DFT results

Crystal & Space group & Case & Method & Result & measured \\
\hline
AlGa3S2Te4 & P1, #1 & - & r2SCAN & mass density 4.586 g/cm3; nearest-neighbor distance averaged over all atoms 2.390 Å; a 7.010 Å; lattice constant b 7.012 Å; c lattice constant 7.203 Å; ⟨dNN⟩ for Al 2.199 Å & - \\
SrLuCuS3 & Cmcm & - & HSE06 & mass density 5.498 g/cm3; nearest-neighbor distance averaged over all atoms 2.506 Å; a 3.906 Å; lattice constant b 13.00 Å; c lattice constant 10.05 Å; ⟨dNN⟩ for S 2.343 Å & a = 3.911, b = 12.95, c = 10.021 Å (powder XRD, on the paper's own axes) \\
In4Sn2TeS & I-4, #82 & - & r2SCAN & mass density 5.267 g/cm3; nearest-neighbor distance averaged over all atoms 2.741 Å; a 6.429 Å; c lattice constant 13.06 Å; average distance from the In site to its 4 nearest neighbors 2.802 Å & - \\
NbTi3Ge2 & I4mm, #107 & - & r2SCAN & mass density 6.501 g/cm3; nearest-neighbor distance averaged over all atoms 2.641 Å; a 3.670 Å; c lattice constant 14.48 Å; average distance from the Nb site to its 5 nearest neighbors 2.671 Å & - \\
SnGeO3 & R3m, #160 & - & r2SCAN & mass density 6.904 g/cm3; nearest-neighbor distance averaged over all atoms 1.942 Å; a 5.451 Å; c lattice constant 6.711 Å; average distance from the Sn site to its 3 nearest neighbors 2.283 Å & - \\
Co3NiSi8 & Pm-3m, #221 & +4.5% biaxial strain in the (110) plane & r2SCAN & mass density 4.840 g/cm3; nearest-neighbor distance averaged over all atoms 2.320 Å; minimum first-shell coordination distance d_min of Co 2.314 Å; distance from cobalt to the furthest atom in its first coordination sphere 2.360 Å; strain perpendicular to the (110) plane -4.203 % & - \\
CdZn5STe5 & Cm, #8 & - & HSE06 & mass density 5.416 g/cm3; nearest-neighbor distance averaged over all atoms 2.575 Å; a 16.02 Å; lattice constant b 4.300 Å; c lattice constant 10.27 Å; lattice parameter β (conventional cell) 105.8 deg & - \\
ZrRuCoAl & F-43m, #216 & - & r2SCAN & mass density 7.951 g/cm3; nearest-neighbor distance averaged over all atoms 2.662 Å; a 6.148 Å; average distance from the Ru site to its 8 nearest neighbors 2.662 Å & - \\
MnGe2I6 & C2/m, #12 & - & r2SCAN+rVV10 & mass density 5.069 g/cm3; nearest-neighbor distance averaged over all atoms 2.942 Å; a 18.33 Å; lattice constant b 4.183 Å; c lattice constant 8.453 Å; lattice parameter β (conventional cell) 103.6 deg & - \\
TaNi2Cu & I-4m2 & - & r2SCAN & mass density 12.13 g/cm3; nearest-neighbor distance averaged over all atoms 2.548 Å; a 3.603 Å; c lattice constant 7.630 Å; average distance from the Ta site to its 12 nearest neighbors 2.598 Å & - \\
Y2AlAg & Fm-3m, #225 & - & r2SCAN & mass density 5.382 g/cm3; nearest-neighbor distance averaged over all atoms 3.152 Å; a 7.280 Å; average distance from the Al site to its 8 nearest neighbors 3.152 Å & - \\
Rb2AuBr & R-3m, #166 & - & r2SCAN & mass density 4.434 g/cm3; nearest-neighbor distance averaged over all atoms 3.466 Å; a 4.893 Å; c lattice constant 24.26 Å; average distance from the Br site to its 6 nearest neighbors 3.458 Å & - \\